First-principles data

[PBEsol] ThCr2Si2-type Pd2SrSb2, +1.5% isotropic strain within the (001) plane: lattice constant a = 4.683 Å, c = 10.72 Å, mass density = 7.687 g/cm3, nearest-neighbor distance averaged over all atoms = 2.832 Å, shortest Sr–X distance (X in the first shell) = 3.558 Å, longest center-to-vertex distance in the Sr coordination polyhedron = 3.922 Å; vs measured: unstrained Pd2SrSb2 (high-temperature form, ThCr2Si2 type, I4/mmm): a = 4.588, c = 10.737 Å
[MS2] ZrSeTe, 2D sheet, +2% equibiaxial in-plane strain: calculated lowest direct bandgap = 0.658 eV
[PBE+D3(BJ)] MoTiSe2Te2 (No. 187): density of states within about 0.2 eV of the Fermi energy = 0.516 states/eV per atom
[PBEsol] Mo2WSi6 (No. 21), +1% uniaxial strain parallel to [100]: longest center-to-vertex distance in the Si coordination polyhedron = 2.691 Å, average lateral strain = -0.188 %
[SevenNet-l3i5 (machine-learned potential)] AlYSi (No. 63): enthalpy of formation = -0.64 eV/atom
[r2SCAN] pyrochlore Ru2Bi2O7, -1.5% biaxial strain parallel to (110), zero out-of-plane strain: nearest-neighbor distance averaged over all atoms = 2.037 Å, shortest Ru–X distance (X in the first shell) = 1.971 Å, longest center-to-vertex distance in the Ru coordination polyhedron = 1.987 Å
[PBE] half-Heusler SnPtMn (No. 216): density of states within about 0.2 eV of the Fermi energy = 0.605 states/eV per atom, avg. Fermi velocity v_F = 5.216 10⁵ m/s, electron spin polarization in an energy window around E_F = -18.60 %, maximum spin magnetic moment on a single atom = 3.554 μB; vs measured: ordered moment = 3.52 μB (cubic half-Heusler, for Mn, 2 K, powder neutron diffraction)
[PBEsol] ordered TiSi0.5Ge0.5 (No. 47), -0.5% isotropic strain within the (001) plane: cell volume per atom = 14.9 Å^3/atom
[r2SCAN] ordered ThPSe0.5S0.5 (No. 11), at p = 4 GPa: cell volume per atom = 21.8 Å^3/atom
[PBEsol] Pd3Co5 (No. 6), +1% biaxial strain parallel to (100), zero out-of-plane strain: density of states within about 0.2 eV of the Fermi energy = 0.908 states/eV per atom, electron spin polarization in an energy window around E_F = -64.05 %, maximum spin magnetic moment on a single atom = 1.840 μB, ΔE vs. the undeformed cell = 3.664 meV per atom, mean biaxial stress (tension positive) = 4.759 GPa
[PBEsol] NiSi (No. 198), constrained to the RuSi lattice: density of states within about 0.2 eV of the Fermi energy = 0.394 states/eV per atom
[PBE] OsLiBa2O6 (No. 225): lattice constant a = 8.200 Å, mass density = 6.841 g/cm3, nearest-neighbor distance averaged over all atoms = 2.139 Å, shortest O–X distance (X in the first shell) = 1.914 Å, longest center-to-vertex distance in the O coordination polyhedron = 1.914 Å; vs measured: a = 8.079 Å (10 K, time-of-flight neutron powder diffraction)
[revPBE] In2AlP2Sb (Imm2): frequency of the lowest Γ-point optical mode (negative values denote imaginary frequencies) = 51.98 cm-1
[PBE] MnAg2LuO4 (No. 12): net spin moment = 0.50 μB/atom
[HSE06] ordered MoS0.5SeTe0.5 (No. 156): calculated lowest direct bandgap = 1.230 eV
[GFN1-xTB (tight binding)] SnSi5 (No. 44), -2% isotropic strain within the (001) plane (remark: without LO-TO splitting): highest optical phonon frequency at Γ = 493 cm-1